Q: What does r²SCAN give for CdHfSiO5 (C2/c)?
A: The volume is 12.6 Å³ per atom.

Experiment gives InGaP2 (alloy, F-43m) a highest zone-centre phonon of 372 cm⁻¹ (infrared transmission).
Q: What does GGA-PBEsol give for CuAu-ordered InGaP2 (P-4m2) (remark: without LO-TO splitting)?
A: The highest zone-center phonon frequency is 337 cm⁻¹.

Q: What does r2SCAN+D3(BJ) give for TlGaSSe (P6_3mc) (+3.6% uniaxial strain parallel to [11-20])?
A: The computed smallest direct gap is 0.291 eV.

Task: estimate the r²SCAN result for Ga5Al2As4Sb3 (R3m).
Answer: volume 25.5 Å³ per atom

Q: What does r²SCAN give for AlNi6Ga (P4/mmm)?
A: The net magnetic moment is 0.23 μB per atom.

Task: estimate the LDA result for Ba2Li6In (P-3m1) (+1.5% uniaxial strain along [0001]) (remark: doubtful: the k-mesh, or the interpolation on it, may be too coarse).
Answer: density of states within about 0.2 eV of the Fermi level 0.616 states/eV per atom, energy relative to the unstrained cell 0.123 meV/atom and uniaxial stress, positive in tension 0.246 GPa

Task: estimate the LDA result for VCrIr6 (P4/mmm).
Answer: bulk modulus 371 GPa

Task: estimate the PET-OMat-S (machine-learned potential) result for Ca4AgPd3Zn2 (C2).
Answer: volume 22.4 Å³ per atom

Q: What does PET-OMAD-S (machine-learned potential) give for Rb4KNaBi2 (P-6m2)?
A: The elastic constant C44 is 5.79 GPa, the Poisson's ratio (Hill average) is 0.242, the longitudinal speed of sound in a polycrystal is 2.274 km/s, the transverse speed of sound in a polycrystal is 1.327 km/s and the elastic Debye temperature is 123.2 K.

Q: What does OFR2 give for YAuOS (Cmme) (+2% biaxial strain in the (001) plane, other dimensions held)?
A: The computed band gap is 0.66 eV.

Q: What does HSE give for MgSn4Te5 (I4/m)?
A: The formation energy is -0.40 eV per atom.

Q: What does MACE-MPA-0 (machine-learned potential) give for RbGaHf2O6 (P4/mmm)?
A: The bulk modulus is 139 GPa.

Q: What does HSE give for Np2Te5 (P4_2/nmc) (remark: doubtful: the k-mesh, or the interpolation on it, may be too coarse)?
A: The largest spin moment on one atom is 3.718 μB.

Task: estimate the r²SCAN result for Na2CeN2 (P-3m1).
Answer: hole mass (harmonic mean over directions) 1.405 m_e

Task: estimate the GW (G0W0@HSE06) result for AgCdPS4 (I-4).
Answer: computed band gap 3.52 eV

Q: What does r²SCAN give for Fr2KAlCl6 (Fm-3m)?
A: The formation energy is -2.11 eV per atom.

Task: estimate the N12 result for BaSrPb (P4/nmm) (using the BaCaPb cell parameters).
Answer: bulk modulus 28 GPa

As measured, unstrained MgSiO3 (R-3) has a highest zone-centre phonon of 802 cm⁻¹ (powder, 293 K, Raman spectroscopy).
Task: estimate the GGA-PBEsol result for MgSiO3 (P21/c) (+1% biaxial strain in the (100) plane) (remark: without LO-TO splitting).
Answer: highest zone-center phonon frequency 1117 cm⁻¹

Task: estimate the r²SCAN result for Mg3Pt4Ga (P4/mmm).
Answer: bulk modulus 147 GPa

Task: estimate the PBEsol+D3(BJ) result for C18H16N2O4 (P-1) (pressure: 1.5 GPa).
Answer: computed band gap 2.42 eV

Q: What does r²SCAN give for MgZn2SeTe2 (P3m1)?
A: The computed smallest direct gap is 1.088 eV.

Q: What does N12 give for PtN2 (Pa-3) ((111) in-plane biaxial strain of -1.5%)?
A: The mean electron effective mass is 0.47 electron masses.

Task: estimate the PET-MAD-S 1.6 (machine-learned potential) result for SrCu4Sn2 (I4/mcm) ((001) in-plane biaxial strain of +2.4%).
Answer: volume 19.2 Å³ per atom

Q: What does HSE give for In5C3N (P6_3mc) ((10-10) in-plane biaxial strain of -0.75%)?
A: The computed band gap is 0.00 eV.